Compound	Symmetry	Case	Functional	Volume per atom [Å³ per atom]	expt.
Cu5Li4	I4/mmm	-	PET-OMat-S (machine-learned potential)	13	-
Pb4SnS3Se2	I4/mmm	-	rSCAN	27	-
ScNi4Zn	F-43m	-	PBEsol	12	-
Ba2SnAs2	Immm	-	MACE-MPA-0 (machine-learned potential)	31	-
Mg2Al	Cmcm	-	EAM (force field)	22	-
C12H6N2O2S	P2_1/c	at p = 4 GPa	r2SCAN+D3(BJ)	9	C12H6N2O2S (P21/c) at ambient pressure: volume = 10.99 Å³/atom (120 K, diffraction)
ZrSn2S4Se2	Cm	-	PET-OMat-S+D3(BJ) (machine-learned potential)	24	-
quaternary Heusler CrFeCoGe	F-43m	+0.8% biaxial strain in the (001) plane	PBEsol	11	-
Ru3Pt	Imm2	-	SevenNet-l3i5 (machine-learned potential)	14	-
stannite copper cadmium tin sulfide	-	-1% uniaxial deformation along [100]	vdW-DF-cx	21	-
CuBr3	R-3m	-	PET-OMat-S (machine-learned potential)	27	-
Ta4Rh	I4/m	+3% isotropic strain within the (001) plane	PBEsol	17	-
Y3Ir	Cmcm	-	PBEsol	26	-
LaZrAgN	Cmcm	-1% isotropic strain within the (100) plane	PET-MAD-S 1.6 (machine-learned potential)	20	-
HfWB2	Amm2	-	r2SCAN	11	-
Ca3PbSe4	P4/mmm	-	r2SCAN	27	-